With WC, we obtain for Zr₂Pt₂GeSn (R3m, #160) an average electron effective mass of 0.96 mₑ. Calculations on SrZn₂SiAs (I4mm, #107) with r2SCAN meta-GGA yield a mean atomic volume of 20.3 Å³ per atom. With M11-L, we obtain for MgB₂S₄ (I4/m, #87) a computed E_g of 2.27 eV. With rMS-RPBEl, we obtain for FrAuS (Cmcm) a formation energy of -0.74 eV/atom. With HSE06 hybrid DFT, we obtain for Cd4HgS5 (I-4m2) (remark: without LO-TO splitting) a highest Γ-point phonon frequency of 292 cm^-1. Calculations on KLi₂Sb (Pmmn, #59) (same cell size and shape as KLi₂As) with PBEsol+D3 yield a computed E_g of 0.87 eV. Calculations on Al₄N₃As (Cm, #8) with DFT-LDA yield a mean atomic volume of 12.7 Å³ per atom. With r2SCAN meta-GGA, we obtain for MgAgCl₃ (P-31m, #162) (under biaxial strain of -1.2% in the (11-20) plane) a lowest optical phonon frequency at Γ (imaginary shown as negative) of 17.32 cm^-1, an average high-frequency dielectric constant of 3.255 and a n_avg (long-wavelength limit, mean over directions) of 1.804. With SCAN0, we obtain for AgInGa₄S₄Se₄ (P-42m, #111) a computed E_g of 2.15 eV. Calculations on Zr₄C₂TeSe (P-6m2, #187) with HSE06 hybrid DFT yield a computed E_g of 0.00 eV. With GGA-PBEsol, we obtain for Hg₃SSeTe (P3m1, #156) a density of 7.902 g cm⁻³, an average nearest-neighbour interatomic distance of 2.626 Å, a length of lattice vector a of 4.359 Å, a c of 10.73 Å and an average distance from the Hg site to its 4 nearest neighbors of 2.678 Å. Calculations on Y2Sc2CAs2 (I4/mmm) with r2SCAN meta-GGA yield a formation energy of -1.25 eV/atom. With MS2, we obtain for hcp aluminum (P6₃/mmc, #194) (uniaxially strained by +1.6% along [0001]) a mean atomic volume of 16.5 Å³ per atom. Measurements on unstrained Al (Fm-3m) find a volume of 16.60 Å³/atom (diffraction). With BLYP, we obtain for B₅N₂P₂As (I-4m2, #119) (remark: doubtful: it includes the strain energy of another functional's geometry) a formation energy of -0.19 eV/atom. With PET-OMAD-S (machine-learned potential), we obtain for Y3AlN (Pm-3m) (+1.6% biaxial strain in the (111) plane) a mean atomic volume of 21.7 Å³ per atom. Calculations on ScCuAl₂ (P4/mmm, #123) with DFT-LDA yield a lowest optical phonon frequency at Γ (imaginary shown as negative) of 124.6 cm^-1. Calculations on zinc selenide (Fm-3m, #225) with GGA-PBEsol (remark: without LO-TO splitting) yield a highest Γ-point phonon frequency of 87 cm^-1. As measured, ZnSe (zinc blende, F-43m) has a highest zone-centre phonon of 205 cm⁻¹ (powder, 300 K, Raman scattering). With HSE06 hybrid DFT, we obtain for Ba2MgCdZn2Se6 (C2/m) a computed E_g of 2.87 eV. Calculations on Ag2GaBS4 (I-4) with GGA-PBEsol yield a B_0 of 86 GPa. Calculations on In₃Al₃NP₅ (P3m1, #156) (under an applied pressure of 4.5 GPa) with r2SCAN meta-GGA yield a length of lattice vector a of 3.851 Å, a c of 18.98 Å, a density of 4.047 g cm⁻³, an average nearest-neighbour interatomic distance of 2.305 Å, a shortest center-to-vertex distance in the P coordination polyhedron of 2.315 Å and a maximum first-shell P–neighbour separation r_max of 2.523 Å. With DFT-LDA, we obtain for In₂Al₂PSb₃ (P3m1, #156) (same cell size and shape as In₂Al₂PAs₃) an average DOS within approximately ±0.2 eV of the Fermi level of 0.126 states/eV per atom. With PBE0, we obtain for Cd₂HgS₂Te (P3m1, #156) a computed minimum vertical band gap of 0.887 eV. With SevenNet-0+D3(BJ) (machine-learned potential), we obtain for ScHfSbO₆ (P312, #149) (remark: without LO-TO splitting) a highest Γ-point phonon frequency of 650 cm^-1. With HSE06 hybrid DFT, we obtain for Hf3ZrO8 (P2/m) a length of lattice vector a of 4.824 Å, a b-axis lattice constant of 3.215 Å, a c of 9.649 Å, a density of 8.374 g cm⁻³, an average nearest-neighbour interatomic distance of 2.080 Å and a β (conventional cell) of 90.07 degrees.